Simulation summary

1. cubic PbCo₂V (Fm-3m, No. 225): PET-OMat-S (machine-learned potential) (remark: without LO-TO splitting) highest Γ-point phonon frequency 185 cm⁻¹
2. monoclinic C₂₀H₁₄N₂S₆ (P2₁/c, No. 14), external pressure of 3 GPa: HSE06+D3(BJ) (remark: without LO-TO splitting) highest Γ-point phonon frequency 3243 cm⁻¹
3. cubic FeMn₂Cr (Fm-3m, No. 225): MEAM (force field) (remark: without LO-TO splitting) highest Γ-point phonon frequency 219 cm⁻¹
4. rhombohedral AsCl₃ (R-3, No. 148), external pressure of 8 GPa: PET-MAD-S 1.6+D3(BJ) (machine-learned potential) (remark: without LO-TO splitting) highest Γ-point phonon frequency 383 cm⁻¹
5. tetragonal PtMoTa₂ (P4/mmm, No. 123): hybrid DFT (HSE06) (remark: without LO-TO splitting) highest Γ-point phonon frequency 245 cm⁻¹
6. monoclinic ordered In₀.₄Ga₀.₆As (Cm, No. 8): GFN1-xTB (tight binding) (remark: without LO-TO splitting) highest Γ-point phonon frequency 258 cm⁻¹; vs expt.: In0.4Ga0.6As (alloy, F-43m): highest zone-centre phonon 260 cm⁻¹ (far-infrared reflectivity)
7. rhombohedral AlIn₆Sb₇ (R3m, No. 160): PET-OMAD-S (machine-learned potential) (remark: without LO-TO splitting) highest Γ-point phonon frequency 305 cm⁻¹
8. tetragonal ordered HfCuGe₀.₅Si₀.₅As (P-4m2, No. 115): hybrid DFT (HSE06) (remark: without LO-TO splitting) highest Γ-point phonon frequency 307 cm⁻¹
9. trigonal Sn₃As₂Se₆ (P-31m, No. 162): MACE-MPA-0 (machine-learned potential) (remark: without LO-TO splitting) highest Γ-point phonon frequency 187 cm⁻¹
10. tetragonal Mg₂GeO₄ (I-42d, No. 122): rigid-ion Morse (force field) (remark: without LO-TO splitting) highest Γ-point phonon frequency 873 cm⁻¹; vs expt.: Mg2GeO4 (Fd-3m): highest zone-centre phonon 777 cm⁻¹ (powder, Raman)
11. trigonal CoRu₇Mo₂ (P3m1, No. 156): PET-OMat-S (machine-learned potential) (remark: without LO-TO splitting) highest Γ-point phonon frequency 246 cm⁻¹
12. cubic NiSi₂ (Fm-3m, No. 225), -0.75% (001) biaxial strain: GFN1-xTB (tight binding) (remark: without LO-TO splitting) highest Γ-point phonon frequency 198 cm⁻¹